Simulation summary

formula, space group, system, method, calculated minimum direct energy gap [eV], observed
WCrSe4, P-6m2, -, GGA-PBE, 0.461, -
NaInCl4, R-3m, -, GGA-PBEsol, 2.362, -
ZrSSe, C2/m, -, PBE+rVV10L, 0.487, -
Ga2AlN3, Cm, "biaxial ε_∥ = +0.75%, (001) plane", PBE0@PBE, 4.266, "Ga2AlN3 (alloy, P63mc): band gap = 4.09 eV (film, photoluminescence peak)"